Y₄Co₄InGa (space group C2, no. 5), no spin | DFT-LDA | volume: 17.7 Å3/atom
Ruddlesden-Popper strontium orthostannate (space group I4/mmm, no. 139) | HSE06 hybrid DFT | volume: 14.8 Å3/atom
Ca₂BiI (space group P4/mmm, no. 123) | WC | volume: 32.9 Å3/atom
CsCoBr3 (space group Pm-3m) | r2SCAN meta-GGA (remark: not the ground state) | volume: 29.1 Å3/atom
ordered Sn₀.₅Ge₀.₁₂₅Si₀.₃₇₅ (space group P3m1, no. 156), at 1 GPa | DFT (PBEsol) | volume: 26.5 Å3/atom
cubic Laves phase LaNi₂ | SevenNet-l3i5 (machine-learned potential) | volume: 16.5 Å3/atom [observed: volume = 16.80 Å³/atom (diffraction)]
Ti₂TaC (space group P6₃/mmc, no. 194) | optB88-vdW | volume: 14.3 Å3/atom
Ni7CuIn4 (space group P-6m2) | DFT (PBEsol) | volume: 13.6 Å3/atom